DFT results

crystal & symmetry & case & method & remark & calculated band gap [eV] & measured \\
\hline
InGa4PAs4 & R3m & at 1 GPa & DFT-PBEsol & doubtful: the gap is so narrow that the bands may be crossed or inverted & 0.13 & - \\
monoclinic Be2Bi3PSi2 & C2 & - & WC & - & 0.26 & - \\
monoclinic Au2CS3 & P2_1/m & - & optB88-vdW & - & 0.18 & - \\
monoclinic AgBr3I2Tl4 & C2/m & - & hybrid DFT (HSE06) & - & 2.88 & - \\
rhombohedral barium orthothiophosphate & R-3m & - & hybrid DFT (HSE06) & - & 2.73 & - \\
Ti2ZnSi & P4/mmm & - & r2SCAN+SOC & - & 0.00 & - \\
PdTeSe & Pmn21 & - & PBEsol+DMFT & - & 0.00 & - \\
trigonal TiYZr & P3m1 & - & hybrid DFT (HSE06) & - & 0.00 & - \\
tetragonal Cd2P4SiSn & I-4 & (110) plane strained biaxially by -1.2% & HISS+SOC & - & 2.34 & - \\
rhombohedral CdSe2Te3Zn4 & R3m & [1-100] axis strained by +2%, remaining dimensions unchanged & r2SCAN-L & - & 0.49 & - \\
monoclinic As2Be2Bi2GeSn & C2 & - & HISS & doubtful & 0.49 & - \\
α-quartz silica & - & uniaxial strain ε = +0.5% along [0001] & hybrid DFT (HSE06) & - & 7.80 & unstrained SiO2 (quartz, P3121): band gap 9.0 eV (approximate) \\
trigonal PtS4Sn & P-3m1 & pressurized to 0.5 GPa & AK13 & - & 1.48 & - \\
GaAlPSb & Pmm2 & +3% biaxial strain in the (010) plane & WC & - & 0.00 & - \\
rhombohedral Hg7Se4Te3 & R3m & - & hybrid DFT (HSE06) & - & 0.00 & - \\
Ru4NiPdAl4 & Amm2 & -1.5% uniaxial strain along [001], other dimensions held & hybrid DFT (HSE06) & - & 0.00 & - \\
hexagonal Ag2La2PSb & P-6m2 & - & HISS & - & 0.00 & - \\
tetragonal niobium tetrafluoride & I4/mmm & uniaxial strain ε = -1% along [100] & vdW-DF2 & - & 0.00 & - \\
trigonal BaMg2N2 & P-3m1 & - & hybrid DFT (HSE06) & - & 1.95 & - \\
rhombohedral AlBaCu2 & R3m & using the BaMgCu2 cell parameters & hybrid DFT (HSE06) & - & 0.00 & - \\
trigonal S2TeZn3 & P3m1 & (0001) plane strained biaxially by -1.5% & WC & doubtful: the gap is so narrow that the bands may be crossed or inverted & 0.13 & - \\
rhombohedral CsI6KLaRb & R3 & - & DFT-PBEsol & - & 3.38 & - \\
V2Au & C2/m & -2.4% uniaxial strain along [001] & DFT (LDA) & - & 0.00 & - \\
tetragonal Ag3AlTi4 & I4/mmm & - & hybrid DFT (HSE06) & - & 0.00 & - \\
orthorhombic MgNNa & Ama2 & - & hybrid DFT (HSE06) & - & 0.42 & - \\
NaGaAs & C2/m & -3% biaxial strain in the (001) plane, other dimensions held & B3LYP & - & 1.30 & - \\
MgZnZr6O2 & Fm-3m & - & DFT (r2SCAN) & - & 0.00 & - \\
orthorhombic AgGaSSe & I2_12_12_1 & - & hybrid DFT (HSE06) & - & 1.86 & AgGaSSe (alloy, I-42d): band gap 2.33 eV (nanostructure, UV-vis absorption edge extrapolation) \\
SiGe3 & R3m & +3% biaxial strain in the (0001) plane & r2SCAN50 & - & 2.37 & - \\
trigonal GaInSTe & P-3m1 & under biaxial strain of -1.5% in the (0001) plane, other dimensions fixed & PBEsol+D3 & - & 0.00 & - \\
orthorhombic AuCuLa2Sn2Zn4 & Amm2 & - & HISS & - & 0.00 & - \\
monoclinic CuTa5 & C2/m & - & HSE12s & - & 0.00 & - \\